DFT results

Within r2SCAN, Ba2TaMnO6 in Fm-3m (remark: not the ground state) is found to have a density of 7.577 g/cm³, a mean distance to the nearest neighbour of 2.176 Å, a lattice constant a of 8.101 Å and a mean distance from the Ta site to its 6 nearest neighbours of 1.997 Å. BiInTe$_2$ in R3m was studied in PBEsol, where its bulk modulus equals 31 GPa. Sn6SiC in P3m1 was studied in GFN1-xTB (tight binding), where its volume equals 26.4 Å³/atom. MnS2 in R-3m (+1.2% biaxial strain in the (0001) plane) was studied in r2SCAN+rVV10, where its volume equals 20.5 Å³/atom. As measured, unstrained MnS2 (Pa-3) has a volume of 18.76 Å³/atom (diffraction). D019 Co$_3$W in P6$_3$/mmc (biaxial ε$_∥$ = -3%, (0001) plane) was studied in HSE06 (remark: doubtful; without LO-TO splitting), where its highest zone-center phonon equals 371 cm-1. Ga$_2$La$_4$N in I4/mmm was studied in HSE06, where its calculated band gap equals 0.00 eV. BrLuMoO$_4$ in P$\bar{1}$ (-0.8% [001] uniaxial strain) was studied in HSE06, where its longest distance from O to its first shell of neighbours equals 1.807 Å and its mean transverse strain equals 0.182 %. HfO$_4$Si in I4$_1$/amd (+0.5% [001] uniaxial strain) was studied in HSE06 (remark: without LO-TO splitting), where its highest zone-center phonon equals 1025 cm-1. Measurements on unstrained HfO4Si (I41/amd) find a highest zone-centre phonon of 1022 cm⁻¹ (powder, Raman spectroscopy).